| Compound | Space group | System | Functional | Result | experiment |
|---|---|---|---|---|---|
| CdCoO2 | P-4m2 | -1% uniaxial strain along [110] | PBEsol | unit cell dimension a 3.331 Å; lattice constant c 4.842 Å; ρ 6.284 g/cm^3; average nearest-neighbor distance ⟨d_NN⟩ 1.997 Å; shortest center-to-vertex distance in the Cd coordination polyhedron 2.211 Å; longest Cd bond length in the first coordination shell 2.211 Å | - |
| CoAg | P-6m2 | - | PBEsol | unit cell dimension a 2.664 Å; lattice constant c 4.475 Å; ρ 10.07 g/cm^3; average nearest-neighbor distance ⟨d_NN⟩ 2.664 Å; shortest center-to-vertex distance in the Co coordination polyhedron 2.664 Å; longest Co bond length in the first coordination shell 2.715 Å | - |
| CoAgCu2Al6 | P3m1 | -1.6% uniaxial strain along [0001] | PBEsol | unit cell dimension a 4.150 Å; lattice constant c 9.857 Å; ρ 5.149 g/cm^3; average nearest-neighbor distance ⟨d_NN⟩ 2.401 Å; shortest center-to-vertex distance in the Cu coordination polyhedron 2.394 Å; longest Cu bond length in the first coordination shell 2.841 Å | - |
| NiAs-type MoN | P63/mmc | - | PBEsol | unit cell dimension a 2.826 Å; lattice constant c 5.640 Å; ρ 9.358 g/cm^3; average nearest-neighbor distance ⟨d_NN⟩ 2.157 Å; shortest interatomic distance involving Mo 2.157 Å | MoN (hexagonal): density = 9.2 g/cm³ (298 K) |
| CdMnTe2 | P-4m2 | - | PBE | unit cell dimension a 4.560 Å; lattice constant c 6.430 Å; ρ 5.249 g/cm^3; average nearest-neighbor distance ⟨d_NN⟩ 2.756 Å | - |
| barium hexafluoroplumbate | R-3m | - | PBEsol | unit cell dimension a 7.610 Å; lattice constant c 7.576 Å; ρ 6.011 g/cm^3; average nearest-neighbor distance ⟨d_NN⟩ 2.173 Å | a = 7.45, c = 7.53 Å (diffraction) |
| Cd4SSeTe2 | Pm | at 1 GPa | PBE | unit cell dimension a 6.256 Å; b-axis lattice constant 4.450 Å; lattice constant c 8.928 Å; ρ 5.452 g/cm^3; average nearest-neighbor distance ⟨d_NN⟩ 2.654 Å; shortest center-to-vertex distance in the Cd coordination polyhedron 2.559 Å | - |
| Pb2GeSiO8 | Cmm2 | +0.5% biaxial strain in the (010) plane | PBEsol | unit cell dimension a 6.565 Å; b-axis lattice constant 6.547 Å; lattice constant c 6.276 Å; ρ 7.918 g/cm^3; average nearest-neighbor distance ⟨d_NN⟩ 1.897 Å; shortest center-to-vertex distance in the Ge coordination polyhedron 1.905 Å | - |
| PtPdGe2 | P2_1/m | +1.5% uniaxial strain along [010] | PBEsol | unit cell dimension a 5.696 Å; b-axis lattice constant 3.699 Å; lattice constant c 6.099 Å; ρ 11.54 g/cm^3; average nearest-neighbor distance ⟨d_NN⟩ 2.485 Å; shortest center-to-vertex distance in the Pd coordination polyhedron 2.479 Å | - |
| W4Se7Te | Cm | +1.6% uniaxial strain along [010] | PBE+D3(BJ) | unit cell dimension a 26.47 Å; b-axis lattice constant 3.361 Å; lattice constant c 5.706 Å; ρ 9.485 g/cm^3; average nearest-neighbor distance ⟨d_NN⟩ 2.548 Å; shortest center-to-vertex distance in the W coordination polyhedron 2.528 Å | - |
| GeSb2Se2Te2 | R3m | - | rev-vdW-DF2 | unit cell dimension a 4.159 Å; lattice constant c 39.99 Å; ρ 6.066 g/cm^3; average nearest-neighbor distance ⟨d_NN⟩ 2.878 Å | - |
| PtNi3Ge2Si2 | P4mm | -2% biaxial strain in the (001) plane | PBE | unit cell dimension a 3.243 Å; lattice constant c 9.952 Å; ρ 9.084 g/cm^3; average nearest-neighbor distance ⟨d_NN⟩ 2.389 Å; longest Pt bond length in the first coordination shell 2.847 Å; strain perpendicular to the (001) plane 1.659 % | - |
| Y3Ni13B2 | P6/mmm | +0.5% biaxial strain in the (0001) plane | PBEsol | unit cell dimension a 4.899 Å; lattice constant c 10.74 Å; ρ 7.817 g/cm^3; average nearest-neighbor distance ⟨d_NN⟩ 2.303 Å; shortest center-to-vertex distance in the B coordination polyhedron 2.021 Å; longest B bond length in the first coordination shell 2.021 Å | unstrained Y3Ni13B2 (P6/mmm): a = 4.959, c = 10.919 Å (233 K, neutron powder diffraction) |
| hcp iridium | P6_3/mmc | at 5 GPa | r²SCAN | unit cell dimension a 2.724 Å; lattice constant c 4.412 Å; ρ 22.52 g/cm^3; average nearest-neighbor distance ⟨d_NN⟩ 2.709 Å; shortest center-to-vertex distance in the Ir coordination polyhedron 2.709 Å; longest Ir bond length in the first coordination shell 2.724 Å | Ir (native iridium, Fm-3m) at ambient pressure: density = 22.65 g/cm³ |
| ScMn2Pt5B2 | P4/mbm | - | PBE | unit cell dimension a 9.265 Å; lattice constant c 3.337 Å | - |
| silica | C222_1 | - | r²SCAN | unit cell dimension a 4.942 Å; b-axis lattice constant 8.844 Å; lattice constant c 8.204 Å; ρ 2.226 g/cm^3; average nearest-neighbor distance ⟨d_NN⟩ 1.607 Å; shortest center-to-vertex distance in the Si coordination polyhedron 1.602 Å | a = 5.034, b = 8.755, c = 8.212 Å (diffraction, on the paper's own axes), density = 2.26 g/cm³ (α-tridymite) |